ThAsSe (P4/nmm): theory against experiment

Lattice constant c. Calculations give 8.443 Å with GGA-PBEsol. Experiment gives 8.578 Å (295 K, X-ray diffraction).

Band gap. Calculations give 0.00 eV with r2SCAN+rVV10, 0.00 eV with r²SCAN, 0.00 eV with GGA-PBEsol and 0.00 eV with HSE. Measurements give 0 eV (metallic, no gap).

Debye temperature. Calculations give 257 K with r²SCAN. In the lab it is 254 K (calorimetric, relaxation calorimetry).

Lattice constant a. Calculations give 4.076 Å with GGA-PBEsol. Measurements give 4.084 Å (295 K, X-ray diffraction).